Simulation summary

Within PET-MAD-S 1.6 (machine-learned potential), ordered SnTeSe0.5S0.5 in Pm is found to have an average volume per atom of 29.6 Å3/atom. Within rigid-ion Morse (force field), ScAlO3 in Pm-3m is found to have an average volume per atom of 10.0 Å3/atom. Experiment gives ScAlO3 (Pnma) a volume of 9.30 Å³/atom (293 K, diffraction). Within rev-vdW-DF2, Pb5C3Ge2 in P3m1 (1.5 GPa) is found to have an average volume per atom of 23.8 Å3/atom. Within LDA, ordered Cd0.5Zn0.5S in P-4m2 is found to have an average volume per atom of 21.5 Å3/atom. Within MACE-MPA-0 (machine-learned potential), α-BeO (uniaxial strain ∥ [11-20]: +1%) is found to have an average volume per atom of 7.1 Å3/atom. Experimentally, unstrained BeO (P63mc) has a volume of 6.90 Å³/atom (diffraction). InGeSbTe4 in I-4m2 (4 GPa) was studied in PBEsol, where its average volume per atom equals 27.9 Å3/atom. Within PET-OMAD-S (machine-learned potential), GeSb2S4 in I-4m2 is found to have an average volume per atom of 22.4 Å3/atom. CoNi2B3 in Amm2 (biaxially strained by +2% in the (001) plane) was studied in PBE, where its average volume per atom equals 8.2 Å3/atom. Within PBE, Hf2SiN4 in Cc is found to have an average volume per atom of 11.9 Å3/atom. Within PBEsol, CsKAgTlCl6 in P4/nmm is found to have an average volume per atom of 28.3 Å3/atom. YbTiWO6 in P4mm was studied in PBE, where its average volume per atom equals 13.1 Å3/atom. ordered Mg2Sn0.5Si0.5O4 in P2/m was studied in PBE, where its average volume per atom equals 10.3 Å3/atom. Within LDA, LaAgPbSb in P4/nmm (biaxially strained by +4.5% in the (110) plane) is found to have an average volume per atom of 27.1 Å3/atom. HfVCSi in R3m was studied in r2SCAN, where its average volume per atom equals 13.6 Å3/atom. Within PBE, Ti3SiO8 in C2/m is found to have an average volume per atom of 10.0 Å3/atom. wurtzite InP in P63mc was studied in r2SCAN, where its average volume per atom equals 25.7 Å3/atom. In the lab, InP (F-43m) shows a volume of 25.41 Å³/atom (diffraction).